[r²SCAN+rVV10] Bi4RuI2 (space group I4/m): mean atomic volume = 34 A^3/atom
[r²SCAN+rVV10] Mg2Sr3As4 (space group C2/m): mean atomic volume = 26 A^3/atom
[r2SCAN] Cr2FeNi9 (space group P4/mmm): mean atomic volume = 11 A^3/atom
[r2SCAN] Mg3P2 (space group R-3c): mean atomic volume = 21 A^3/atom [measured: Mg3P2 (Pn-3m): volume = 20.75 Å³/atom (diffraction)]
[r2SCAN] Ti5Si3O (space group P63/mcm): mean atomic volume = 14 A^3/atom
[r2SCAN] AgCaSb (space group Pnma): mean atomic volume = 25 A^3/atom [measured: volume = 24.75 Å³/atom (diffraction)]
[r²SCAN+U] WSnF6 (space group C2/c): mean atomic volume = 16 A^3/atom
[r2SCAN] CaAu6Al3 (space group P1): mean atomic volume = 19 A^3/atom
[r2SCAN] W3CeRb2O12 (space group R-3m): mean atomic volume = 16 A^3/atom
[r²SCAN+rVV10] C10H21NO3 (space group P21): mean atomic volume = 7 A^3/atom
[r²SCAN+rVV10] Bi2KRbCs4 (space group P-6m2): mean atomic volume = 53 A^3/atom
[r²SCAN+U] FeNi3La4O12 (space group P-1): mean atomic volume = 12 A^3/atom